First-principles data

ZnTlAlSeTe3 (P1) was studied in HSE, where its average volume per atom equals 31.3 Å^3/atom.
CaCd2ZnTe4 (R3m) was studied in r²SCAN, where its average volume per atom equals 35.5 Å^3/atom.
Zr4Ni4AlGaSb2 (I-4) was studied in GGA-PBEsol, where its average volume per atom equals 17.7 Å^3/atom.
Within AM05, BeMgZn2S4 (P-42m) ((100) in-plane biaxial strain of -1%) is found to have an average volume per atom of 18.5 Å^3/atom.
Within r²SCAN, Pt4Pd5Au3 (Cm) is found to have an average volume per atom of 15.6 Å^3/atom.
ZrTaVSi6 (P2) was studied in SCAN, where its average volume per atom equals 14.4 Å^3/atom.
Within HSE, Y3Zn2 (Cmmm) is found to have an average volume per atom of 26.2 Å^3/atom.
Within r²SCAN, CaCrF6 (R-3m) is found to have an average volume per atom of 11.5 Å^3/atom. In experiments on CaCrF6 (R-3), the volume is 14.54 Å³/atom (diffraction).